First-principles data

PBE run on PbSb2O6-type strontium metaantimonate [P-31m] finished: V/N = 15.0 Å3/atom [experimental value: volume = 14.35 Å³/atom (294 K, diffraction)]
PBEsol run on ZnSiN2 (zinc silicon nitride) [R-3m] finished: V/N = 8.5 Å3/atom
r²SCAN+rVV10 run on Ba2N (dibarium nitride) [R-3m], at 0.5 GPa finished: V/N = 33.9 Å3/atom [experimental value: Ba2N (R-3m) at ambient pressure: volume = 35.03 Å³/atom (293 K, diffraction)]
PBEsol run on VZn3 [Pm-3m], at 8 GPa finished: V/N = 12.7 Å3/atom [experimental value: VZn3 (Pm-3m) at ambient pressure: volume = 14.24 Å³/atom (diffraction)]
PET-OMat-S (machine-learned potential) run on AgRu2Ti [I-4m2] finished: V/N = 15.0 Å3/atom
PBEsol run on rock-salt titanium(IV) carbide finished: V/N = 9.9 Å3/atom [experimental value: volume = 10.13 Å³/atom (diffraction)]
rSCAN run on LiAlSi [F-43m], at 5 GPa finished: V/N = 16.2 Å3/atom [experimental value: LiAlSi (F-43m) at ambient pressure: volume = 17.38 Å³/atom (diffraction)]
LDA run on NaCl-type hafnium(IV) carbide finished: V/N = 12.0 Å3/atom